Simulation summary

With WC+SOC, we obtain for Mn2SSe (C2/m) (+1.6% uniaxial strain along [001]) a magnetic moment per atom of 0.00 μB/atom.

Calculations on CdZn3Se4 (P-43m) (under biaxial strain of -0.8% in the (001) plane) with HSE06@PBE yield a calculated lowest direct band-gap energy E_dir of 2.031 eV. In the lab, CdZn3Se4 (alloy, F-43m) shows a band gap of 2.46 eV (film, 15 K, photoluminescence).

With RPBE, we obtain for WMo (Cmmm) (under biaxial strain of -1% in the (100) plane) a calculated E_gap of 0.00 eV.

Calculations on Al2B2N3Sb (Amm2) with MACE-MPA-0 (machine-learned potential) (remark: doubtful: it relaxed to a cell whose proportions differ from the given one's by over 8%; without LO-TO splitting) yield a highest optical phonon frequency at Γ of 1105 cm-1.

With PET-OMat-S (machine-learned potential), we obtain for W6PtPd (P4/mmm) a mean atomic volume of 15.9 Å3/atom.

Calculations on MgZnO2 (R3m) (-4.5% biaxial strain in the (0001) plane, other dimensions held) with DFT (PBE) yield an average nearest-neighbor distance of 1.931 Å, a shortest Zn nearest-neighbour distance of 1.947 Å and a longest Zn–neighbour distance in the first coordination sphere of 1.957 Å.

With DFT (PBE), we obtain for TaCr2 (P6_3/mmc) (under biaxial strain of +1.2% in the (11-20) plane) an out-of-plane strain ε_⊥ for the (11-20) orientation of -1.175 %.

Calculations on CoCuSn2 (P-6m2) with PET-OMat-S (machine-learned potential) (remark: without LO-TO splitting) yield a highest optical phonon frequency at Γ of 222 cm-1.

Calculations on IrCoNiAl3 (P3m1) with SCAN (remark: doubtful: it includes the strain energy of another functional's geometry) yield a ΔH_f of -0.88 eV/atom.

Calculations on Te3MoO12 (Im-3m) with HSE06 hybrid DFT yield a calculated lowest direct band-gap energy E_dir of 2.043 eV.

With PET-OMat-S (machine-learned potential), we obtain for double perovskite Ba2FeMoO6 (Fm-3m) (uniaxial strain ∥ [111]: -0.75%) a mean atomic volume of 13.9 Å3/atom. Measurements on unstrained Ba2FeMoO6 (Fm-3m) find a volume of 13.13 Å³/atom (diffraction).

Calculations on fcc Fe (Fm-3m) with DFT (PBEsol) (remark: not the ground state) yield a magnetic moment per atom of 0.00 μB/atom. In experiments on Fe (fcc, Fm-3m), the saturation moment per atom is 2.5 μB (film, metastable fcc, epitaxial, high-spin, lattice constant 3.65 A).

With SevenNet-0+D3(BJ) (machine-learned potential), we obtain for HfZrTi2S8 (Cmm2) a lowest ω_opt(Γ) (< 0 if imaginary) of -65.52 cm-1.

Calculations on W2Ru (P-3m1) with PET-OMat-S (machine-learned potential) (remark: without LO-TO splitting) yield a highest optical phonon frequency at Γ of 180 cm-1.

Calculations on La2ScAlO6 (P-6m2) with HSE06 hybrid DFT yield a calculated lowest direct band-gap energy E_dir of 5.071 eV.

With PBEsol+U, we obtain for BaTiO2S (P4/mmm) (at 7.5 GPa) a mean atomic volume of 15.3 Å3/atom.

With r2SCAN meta-GGA, we obtain for Ca3CdCrO6 (R-3c) a maximum site-projected spin moment of 2.100 Bohr magnetons.

Calculations on Sr3HfTi2O9 (P4/mmm) (at 5 GPa) with DFT (PBEsol) yield an electron effective mass m* of 0.59 m_e.

Calculations on HfVO4 (P-4m2) with PBEsol+U yield a maximum site-projected spin moment of 1.111 Bohr magnetons.

Calculations on Ba2ZrTiO6 (Pmm2) with DFT (PBEsol) yield a calculated lowest direct band-gap energy E_dir of 2.682 eV.

With DFT (PBE), we obtain for KLaSnNbO6 (F-43m) (at 2.5 GPa) a DOS near E_F (about ±0.2 eV) of 0.648 states/eV per atom.

Calculations on InGaPAs (I2_12_12_1) with DFT (PBEsol) yield a mean atomic volume of 23.9 Å3/atom.

Calculations on Ta3NbO10 (Amm2) (under biaxial strain of -3.6% in the (001) plane) with DFT (PBE) yield an electron effective mass m* of 1.27 m_e.

With DFT (PBEsol), we obtain for Pb3CdSe4 (C2/m) (under biaxial strain of +3% in the (100) plane) a mean atomic volume of 27.5 Å3/atom.

With SevenNet-0 (machine-learned potential), we obtain for TaNbO5 (P2/m) (under biaxial strain of -1% in the (100) plane) a mean atomic volume of 12.7 Å3/atom.

With DFT (PBE), we obtain for PdSeS (Pca21) (+2% biaxial strain in the (001) plane) (remark: doubtful) a DOS near E_F (about ±0.4 eV) of 0.316 states/eV per atom.

Calculations on PdNi3Si4 (Pm) with r²SCAN+rVV10 yield a mean atomic volume of 12.6 Å3/atom.

Calculations on B1 BeSe with MACE-MPA-0 (machine-learned potential) yield a mean atomic volume of 14.4 Å3/atom.

With DFT (PBE), we obtain for MgEu (Pm-3m) (uniaxial strain ∥ [001]: -3%) a mean atomic volume of 31.7 Å3/atom.

With DFT (PBEsol), we obtain for CuSbC2O6 (R-3) (remark: doubtful) an electron effective mass m* of 1.66 m_e.

Calculations on body-centered tetragonal ZnO (at 3 GPa) with DFT (PBEsol) yield a mean atomic volume of 12.1 Å3/atom. As measured, ZnO (P63mc) at ambient pressure has a volume of 11.90 Å³/atom (298 K, diffraction).

With DFT (PBEsol), we obtain for Sn2HgN2 (P4mm) a ΔH_f of 0.43 eV/atom.